ScCdPd4 (space group F-43m) by PBEsol → cell volume per atom 17 Å3/atom
Hg3Zn2Se5 (space group R3m) by r2SCAN → cell volume per atom 27 Å3/atom
Rb3NaCuI5 (space group Imm2) by AM05 → cell volume per atom 40 Å3/atom
lead telluride (space group P63/mmc) by GFN1-xTB (tight binding) → cell volume per atom 30 Å3/atom [expt.: PbTe (Fm-3m): volume 33.90 Å³/atom (diffraction)]
In2GaP2Bi (space group Cm) by PET-OMat-S (machine-learned potential) → cell volume per atom 28 Å3/atom
C15 NbCr2 (space group Fd-3m), +0.5% (001) biaxial strain by HSE06 → cell volume per atom 14 Å3/atom [expt.: unstrained NbCr2 (Fd-3m): volume 14.13 Å³/atom (diffraction)]
ZrCo2P2 (space group I4/mmm) by HSE12 → cell volume per atom 13 Å3/atom
CaIrSn (space group P4/nmm), +3% (001) biaxial strain by PET-OMat-S (machine-learned potential) → cell volume per atom 24 Å3/atom